{"compound": "ordered Ga0.5Al0.5P", "space_group": "R3m, No. 160", "system": "point defect Ge(Al), 1 in 7", "method": "LDA", "remark": "doubtful: it includes the strain energy of another functional's geometry", "substitutional energy [eV]": 2.15}
{"compound": "Sc2TaNbN4O2", "space_group": "Amm2", "method": "PBE", "remark": "doubtful", "orientationally averaged effective hole mass (harmonic average) [m0]": 0.597}
{"compound": "HfTiV2O8", "space_group": "P2", "method": "PBE", "net magnetic moment μ [μB/atom]": 0.17}
{"compound": "trigonal Te", "system": "(0001) slab, 11.9 Å film", "method": "HSE06", "EA [eV]": 4.89, "experiment": "Te (hexagonal, P3121): electron affinity = 4.44 eV"}
{"compound": "MnSe", "space_group": "R-3m", "system": "P substituting for Se, 1 in 14", "method": "PBEsol", "substitutional energy [eV]": 0.59}
{"compound": "ordered InSe0.5S0.5", "space_group": "P-6m2, No. 187", "system": "point defect Bi(Se), 1 in 8", "method": "PET-OMat-S+D3(BJ) (machine-learned potential)", "substitutional energy [eV]": 2.08}
{"compound": "Bi3Sb5S6Se6", "system": "two-dimensional crystal", "method": "rVV10", "average distance from each atom to its closest neighbor [angstrom]": 2.680, "geometric thickness (center to center of the outermost atoms) [angstrom]": 11.07, "lattice constant a [angstrom]": 4.026, "b [angstrom]": 11.30, "average distance between Bi and its 3 nearest neighbours [angstrom]": 2.832, "average distance between Sb and its 3 nearest neighbours [angstrom]": 2.674}
{"compound": "ordered BaHf0.5Zr0.5O3", "space_group": "P4/mmm, No. 123", "system": "point defect K(Ba), 25% K", "method": "PBEsol", "remark": "doubtful: the moment doesn't fit the electron count, so bands are partly filled on this k-mesh", "calculated maximum gap around the Fermi energy [eV]": 3.415, "calculated E_gap (HOMO-LUMO) [eV]": 0.000}
{"compound": "VMoN2", "space_group": "P-3m1, No. 164", "system": "(10-10) slab, 7.2 Å film", "method": "PBE", "E_vac − EF [eV]": 4.38}
{"compound": "Cs2CoNiCl6", "space_group": "P-3m1, No. 164", "system": "point defect V(Cl)^{0}, 30-atom cell", "method": "HSE06", "remark": "doubtful", "calculated maximum gap around the Fermi energy [eV]": 1.309}
{"compound": "NbWC2", "space_group": "P4/mmm, No. 123", "method": "PET-MAD-S 1.6 (machine-learned potential)", "volume per atom [Å^3/atom]": 10.8}
{"compound": "ordered AlP0.5As0.25Sb0.25", "space_group": "R3m, No. 160", "system": "(11-20) slab, 10.1 Å film", "method": "PBE", "surface energy [J m⁻²]": 0.61}
{"compound": "Mo3Al", "space_group": "Immm, No. 71", "system": "(010) slab, 6.6 Å film", "method": "PW91", "E_vac − EF [eV]": 4.51}
{"compound": "monoclinic Ga2S3", "space_group": "Cc", "system": "neutral Ga vacancy (site 1 of 2), 30-atom cell", "method": "PBE", "calculated maximum gap around the Fermi energy [eV]": 1.321, "calculated E_gap (HOMO-LUMO) [eV]": 0.127, "experiment": "undoped Ga2S3 (monoclinic, Cc): band gap = 3.05 eV (single crystal, 300 K, thermoreflectance)"}
{"compound": "C15 LaRu2", "method": "r2SCAN", "remark": "doubtful: it includes the strain energy of another functional's geometry", "E_form [eV atom⁻¹]": -0.12}
{"compound": "InAs", "system": "film, in (110) orientation,, about 9 Å thick, with P for the outermost As", "method": "PBE+D4", "ionisation energy [eV]": 5.09}